First-principles data

HSEsol predicts that the NaLaO2(110) surface (I41/amd, #141) (5.1 Å thick layer) has a theoretical minimum direct band gap of 2.313 eV.

HSE06@PBE predicts that the wurtzite MgTe(10-10) surface (16.0 Å thick layer) has a theoretical minimum direct band gap of 3.160 eV. Measurements on bulk MgTe (β, wurtzite, P63mc) find a band gap of 3.49 eV (direct).

GLLB-SC gives 6H-PbI2 a theoretical minimum direct band gap of 3.656 eV. In experiments on PbI2 (hexagonal, P-3m1), the band gap is 2.3 eV (300 K, direct).

HSE06@PBE predicts that Zn6SeTe5 (C2) has a theoretical minimum direct band gap of 2.090 eV.

GGA-PBE predicts that SnSiO4 (Cmmm, #65) has a theoretical minimum direct band gap of 2.169 eV.

DFT-LDA predicts that the SnHfS3(010) surface (Pnma, #62) (5.5 Å thick layer) has a theoretical minimum direct band gap of 1.574 eV.

HSE06@PBE predicts that the w-BN(11-20) surface (P63mc, #186) (6.4 Å thick layer) has a theoretical minimum direct band gap of 5.517 eV. Experimentally, BN (hexagonal (h-BN), P63/mmc) has a smallest direct gap of 6.45 eV (film, doped, 300 K, photocurrent excitation spectroscopy).

HSE gives the beta-PtI2(010) surface (P21/c, #14) (17.0 Å thick layer) a theoretical minimum direct band gap of 1.209 eV.

HSE06@PBE gives Sn2SSe (Pmc21, #26) a theoretical minimum direct band gap of 1.196 eV.

revPBE gives a sheet of O1-NiO2 (P-3m1) (3 layers) a theoretical minimum direct band gap of 1.172 eV.

HSE predicts that a sheet of Zr2TiSnN4Cl4 (Fmm2) (2 layers) has a theoretical minimum direct band gap of 2.426 eV.

MS2 gives a sheet of 2H-WSSe (P63mc) (2 layers) a theoretical minimum direct band gap of 1.220 eV. In the lab, WSSe (alloy, P63/mmc) shows an optical gap of 1.77 eV (1 layer, micro-photoluminescence peak).

HSE06@PBE gives the tetragonal CsReO4(001) surface (I41/amd, #141) (11.0 Å thick layer) a theoretical minimum direct band gap of 5.912 eV.

HSEsol predicts that the 4H-Ge(0001) surface (P63/mmc, #194) (6.7 Å thick hydrogen-passivated film) has a theoretical minimum direct band gap of 1.443 eV.

GGA-PBEsol predicts that the FeNiB2(010) surface (P21/m, #11) (7.5 Å thick layer) (remark: doubtful: the gap is so narrow that the bands may be crossed or inverted) has a theoretical minimum direct band gap of 0.180 eV.

HSE predicts that a 2D slab of Sb4SeSTe4 (Pm, #6) (2 layers thick) has a theoretical minimum direct band gap of 0.781 eV.

r²SCAN gives the In2PSb(11-20) surface (P3m1, #156) (6.6 Å thick layer) a theoretical minimum direct band gap of 1.285 eV.

r²SCAN+D4 predicts that the (11-20) surface of CdBe4S3Se2 (R3m) (7.2 Å film) has a theoretical minimum direct band gap of 3.154 eV.

optB86b-vdW gives a 2D slab of WMo2S6 (Cm, #8) (1-layer slab) a theoretical minimum direct band gap of 1.730 eV.

HSE06@PBE predicts that PtZnO2 (P4/nmm, #129) has a theoretical minimum direct band gap of 2.146 eV.

HSE03 predicts that a 2D slab of Bi2S3 (R-3m, #166) (1-layer slab) has a theoretical minimum direct band gap of 1.892 eV. When Bi2S3 (Pnma) is measured, the smallest direct gap is 1.7 eV (electrodeposited film).

HSEsol predicts that a (001) slab of AlTaO4 (roughly 10 Å in thickness, outermost O sites occupied by Te) has a theoretical minimum direct band gap of 0.638 eV.

HSE06@PBE gives a 2D slab of Sb2S3 (Pnma, #62) (1-layer slab) a theoretical minimum direct band gap of 1.910 eV. Experimentally, bulk Sb2S3 (Pnma) has a smallest direct gap of 1.72 eV (single crystal, direct, optical absorption).

PBE0 gives the (010) surface of InScAl2O6 (P21/c) (7.7 Å film) a theoretical minimum direct band gap of 3.821 eV.

GGA-PBE gives the (11-20) surface of ferroelectric LiTaO3 (R3c) (5.1 Å film) a theoretical minimum direct band gap of 3.951 eV. When bulk LiTaO3 (R3c) is measured, the smallest direct gap is 4.9 eV (298 K).

DFT-LDA gives the NbSi2C3(11-20) surface (P3m1, #156) (6.3 Å thick layer) (remark: doubtful: the gap is so narrow that the bands may be crossed or inverted) a theoretical minimum direct band gap of 0.052 eV.

DFT-LDA gives the Sc4AlInN6(010) surface (C2/m, #12) (9.4 Å thick layer) a theoretical minimum direct band gap of 1.018 eV.

PBE0@PBE predicts that MgZnSe2 (P3m1, #156) has a theoretical minimum direct band gap of 3.366 eV.

TPSS gives the α-quartz SiO2(0001) surface (5.5 Å thick layer) a theoretical minimum direct band gap of 3.849 eV. Measurements on bulk SiO2 (P42/mnm) find an optical gap of 8.75 eV (single crystal, 290 K, optical absorption threshold).

HSE predicts that Zn2SeTe (P3m1, #156) has a theoretical minimum direct band gap of 1.512 eV. As measured, ZnSe0.5Te0.5 (alloy, F-43m) has a band gap of 2.12 eV.

r²SCAN+rVV10 predicts that the (110) surface of CaCrO4 (I41/amd) (7.8 Å film) (remark: doubtful) has a theoretical minimum direct band gap of 2.573 eV.

DFT-LDA predicts that Sr2HfZrN4 (C2/m) (remark: doubtful: the gap is so narrow that the bands may be crossed or inverted) has a theoretical minimum direct band gap of 0.608 eV.